DFT results

Within r2SCAN+D3(BJ), ordered Hf0.5Zr0.5S2 in P3m1, trigonal is found to have a m_h* (harmonic average over directions) of 0.821 mₑ, a Voigt–Reuss–Hill shear modulus of 23.63 GPa, a Young's modulus (Voigt–Reuss–Hill average) of 58.86 GPa, an elastic modulus C11 of 147.8 GPa and an elastic modulus C12 of 29.61 GPa.
ordered In0.5Ga0.25Al0.25P in P-4m2, tetragonal (-0.5% biaxial strain in the (001) plane) was studied in GLLB-SC, where its m_h* (harmonic average over directions) equals 0.259 mₑ.
Within vdW-DF, GeBi2SeTe3 in R3m, rhombohedral (remark: doubtful: the gap is so narrow that the bands may be inverted) is found to have a m_h* (harmonic average over directions) of 0.369 mₑ.
Na2PdC2 in P-3m1 was studied in GLLB-SC (remark: doubtful), where its m_h* (harmonic average over directions) equals 0.821 mₑ.
Within DFT-PBE, BaSrTiPbO6 in Pmm2 (+2.4% biaxial strain in the (001) plane) (remark: doubtful) is found to have a m_h* (harmonic average over directions) of 1.330 mₑ.
ditantalum pentoxide in Pmmn, orthorhombic (+1.5% uniaxial strain along [001]) was studied in DFT-PBEsol (remark: doubtful), where its m_h* (harmonic average over directions) equals 2.308 mₑ.
CdGeO2 in P4/nmm, tetragonal was studied in r2SCAN+rVV10 (remark: doubtful), where its m_h* (harmonic average over directions) equals 1.603 mₑ.
Within GLLB-SC, cubic Ca3NAs is found to have a m_h* (harmonic average over directions) of 0.306 mₑ.
Within DFT-PBEsol, ordered MgZr0.5Ti0.5O3 in P4/mmm, tetragonal (remark: doubtful) is found to have a m_h* (harmonic average over directions) of 1.624 mₑ.
Within DFT-r2SCAN, a nanosheet of ordered WS0.5Se1.5 is found to have a m_h* (harmonic average over directions) of 0.421 mₑ.
ordered Mg0.375Cd0.375Zn0.25O in Pmm2, orthorhombic (+1.5% biaxial strain in the (001) plane) was studied in DFT-PBE, where its m_h* (harmonic average over directions) equals 2.998 mₑ, its total energy per atom referenced to zero strain equals 3.566 meV atom⁻¹ and its direction-averaged in-plane stress σ_ip (positive for tension) equals 3.479 GPa.
Within GLLB-SC, ordered Sn0.5Ge0.5O in Cmc21, orthorhombic is found to have a m_h* (harmonic average over directions) of 0.997 mₑ.
Within DFT-r2SCAN, ordered Ba0.5Ca0.5TiO3 in P4/mmm, tetragonal (+1% uniaxial strain along [110]) (remark: doubtful) is found to have a m_h* (harmonic average over directions) of 1.215 mₑ.
Within mBJ, MgPb4S3Se2 in Cm is found to have a m_h* (harmonic average over directions) of 0.277 mₑ.
Within PBE+D3(BJ), InAlO3 in R3m (on the lattice of GaAlO3) (remark: doubtful) is found to have a m_h* (harmonic average over directions) of 1.390 mₑ.
Within DFT-r2SCAN, α-SnSe in Pnma (remark: doubtful: the k-points may have missed a band edge, or a crossing of bands) is found to have a m_h* (harmonic average over directions) of 0.251 mₑ. As measured, it has a hole mass of 0.15 m_e (orthorhombic, density-of-states).
SnMoS4 in P-6m2 was studied in r2SCAN+rVV10 (remark: doubtful: the gap is so narrow that the bands may be inverted), where its m_h* (harmonic average over directions) equals 0.941 mₑ.
Within DFT-r2SCAN, ordered In2Sn0.5Si0.5O5 in Amm2, orthorhombic is found to have a m_h* (harmonic average over directions) of 2.747 mₑ.
MgZn5O6 in P3m1, trigonal (+2% biaxial strain in the (0001) plane) was studied in DFT-PBE, where its m_h* (harmonic average over directions) equals 0.579 mₑ, its total energy per atom referenced to zero strain equals 6.112 meV atom⁻¹ and its direction-averaged in-plane stress σ_ip (positive for tension) equals 3.919 GPa.
Ruddlesden-Popper Sr2ZrO4 in I4/mmm (-2.4% uniaxial strain along [001]) was studied in WC, where its m_h* (harmonic average over directions) equals 1.465 mₑ, its total energy per atom referenced to zero strain equals 6.082 meV atom⁻¹ and its σ_uniaxial (tensile > 0) equals -5.364 GPa.
CdMnSe2 in Cm, monoclinic (+2.25% uniaxial strain along [001]) was studied in DFT-PBEsol (remark: doubtful), where its m_h* (harmonic average over directions) equals 0.656 mₑ.
PbBi2TiO6 in R3 (+1% biaxial strain in the (0001) plane) was studied in DFT (LDA), where its m_h* (harmonic average over directions) equals 0.969 mₑ.
Within RPBE, ZrSnHf2Si4O16 in Immm, orthorhombic (-3.6% biaxial strain in the (001) plane) is found to have a m_h* (harmonic average over directions) of 1.606 mₑ.
Within DFT-PBEsol, Ge5SnN8 in I-4 (remark: doubtful) is found to have a m_h* (harmonic average over directions) of 1.536 mₑ.
Within optB88-vdW, 2H-WS2 in P63/mmc (-1.5% biaxial strain in the (0001) plane) is found to have a m_h* (harmonic average over directions) of 0.758 mₑ, a total energy per atom referenced to zero strain of 7.637 meV atom⁻¹ and a direction-averaged in-plane stress σ_ip (positive for tension) of -4.536 GPa. In experiments on WS2 (single layer, P63/mmc), the hole mass is 0.4 m_e (monolayer, film, 110 K, ARPES).
Within vdW-DF-cx, GeSc2S2Te2 in R3m, rhombohedral is found to have a m_h* (harmonic average over directions) of 0.285 mₑ.
Within DFT-PBEsol, ordered Ga0.5Al0.5P0.5As0.5 in P3m1, trigonal (+1% biaxial strain in the (0001) plane) is found to have a m_h* (harmonic average over directions) of 0.201 mₑ, a total energy per atom referenced to zero strain of 2.260 meV atom⁻¹ and a direction-averaged in-plane stress σ_ip (positive for tension) of 1.738 GPa.
In2GaAlO6 in Cm (+2% biaxial strain in the (001) plane) was studied in DFT (LDA) (remark: doubtful), where its m_h* (harmonic average over directions) equals 1.764 mₑ.
SrCaTiSnO6 in I-4 was studied in DFT-PBE (remark: doubtful), where its m_h* (harmonic average over directions) equals 2.196 mₑ.
Within mBJ, Al6PAs4Sb in R3, rhombohedral is found to have a m_h* (harmonic average over directions) of 0.360 mₑ.
Within DFT-r2SCAN, rhombohedral perovskite BiAlO3 (-0.75% biaxial strain in the (0001) plane) is found to have a m_h* (harmonic average over directions) of 1.909 mₑ, a total energy per atom referenced to zero strain of 1.850 meV atom⁻¹ and a direction-averaged in-plane stress σ_ip (positive for tension) of -3.252 GPa.
Within PBEsol+U, ordered Mg0.6Zn0.4O in I4/mmm, tetragonal (remark: doubtful) is found to have a m_h* (harmonic average over directions) of 0.949 mₑ.